Simulation summary

[DFT (LDA)] Hf2TiO6 (P42/mnm, No. 136), compare: mixture: LDA equilibrium volume = 11.44 Å³/atom, E_f (LDA) = -3.638 eV atom⁻¹
[DFT (LDA)] BaBi2 (P21/m, No. 11), compare: mixture: LDA equilibrium volume = 34.67 Å³/atom, E_f (LDA) = -0.726 eV atom⁻¹
[DFT (LDA)] Sc3SeS2 (Immm, No. 71), compare: mixture: LDA equilibrium volume = 17.38 Å³/atom, E_f (LDA) = -1.978 eV atom⁻¹
[DFT (LDA)] Na3BP2 (P21/c, No. 14), compare: mixture: LDA equilibrium volume = 21.35 Å³/atom, E_f (LDA) = -0.299 eV atom⁻¹; vs measured: volume = 23.12 Å³/atom (diffraction)
[DFT (LDA)] MoIn4 (Im-3m, No. 229), compare: elements: LDA equilibrium volume = 24.43 Å³/atom, E_f (LDA) = 0.013 eV atom⁻¹